{"formula": "Ba4AgAuO6", "sg": "Cmcm", "xc": "r²SCAN", "mean atomic volume [Å3/atom]": 18, "lab value": "volume 18.22 Å³/atom (diffraction)"}
{"formula": "BaSi3O4", "sg": "P-62c", "xc": "r²SCAN", "E_form [eV atom⁻¹]": -2.0}
{"formula": "osbornite (TiN)", "xc": "MS2", "mean atomic volume [Å3/atom]": 9, "lab value": "volume 9.49 Å³/atom (diffraction)"}
{"formula": "CuCd2InSe4", "sg": "I-42m", "xc": "r2SCAN+rVV10", "density [g/cm3]": 5.69, "energy relative to the most stable decomposition products [meV/atom]": 8, "crystal binding energy relative to isolated atoms [eV atom⁻¹]": 3.15}
{"formula": "Ti2Ta3Mo4(110) slab", "sg": "I4/mmm", "xc": "DFT-LDA", "work function [eV]": 4.9}
{"formula": "SrCu2GeS4", "sg": "I-42m", "xc": "r²SCAN", "shear modulus [GPa]": 20, "E [GPa]": 55}
{"formula": "stannite Cu2MgSnS4(001) slab", "xc": "the study of adsorption in HSE06 (starting from r2SCAN's structures)", "HSE06 adsorption energy of O [eV]": 2.13, "HSE06 adsorption energy of S [eV]": 1.37, "difference in adsorption energies (O minus S) at the HSE06 level [eV]": 0.76}
{"formula": "Nb2Mn3Si(11-20) slab", "sg": "P6_3/mmc", "xc": "r²SCAN", "O adsorption energy (r2SCAN) [eV]": -2.47, "N adsorption energy (r2SCAN) [eV]": -2.46, "nitrogen adsorption energy minus oxygen adsorption energy with the r2SCAN meta-GGA functional [eV]": 0.008}
{"formula": "Ba7GeTa32O88", "sg": "P312", "xc": "r²SCAN", "E_form [eV atom⁻¹]": -3.1}
{"formula": "Fe2CoAl", "sg": "P4/nmm", "xc": "r²SCAN", "density [g/cm3]": 6.98, "energy relative to the most stable decomposition products [meV/atom]": 32, "crystal binding energy relative to isolated atoms [eV atom⁻¹]": 4.67, "DOS at the Fermi level [per eV per atom]": 0.44}
{"formula": "Hf2Ti3Ge4", "sg": "Pnma", "xc": "r²SCAN", "calculated band gap [eV]": 0.0}
{"formula": "LuSn3", "sg": "Cmcm", "xc": "r²SCAN", "shear modulus [GPa]": 36, "E [GPa]": 91}